{"formula": "ordered Mg₀.₂₅Cd₀.₇₅MnO₂", "sg": "P3m1", "xc": "CHGNet 0.3.0 (machine-learned potential)", "remark": "not the ground state", "minimum optical phonon frequency ω_min at the Γ point (imaginary modes negative) [cm^-1]": 57.47}
{"formula": "CdHfO3", "sg": "R32", "xc": "HSE06@PBE", "theoretical energy band gap [eV]": 3.76}
{"formula": "hexagonal CdTe", "case": "biaxially strained by -1% in the (0001) plane", "xc": "SevenNet-0 (machine-learned potential)", "minimum optical phonon frequency ω_min at the Γ point (imaginary modes negative) [cm^-1]": 29.78}
{"formula": "BiMn", "sg": "P6₃/mmc", "case": "P = 3 GPa", "xc": "PBEsol", "volume [A^3/atom]": 20.8, "lab value": "BiMn (P63/mmc) at ambient pressure: volume = 24.50 Å³/atom (diffraction)"}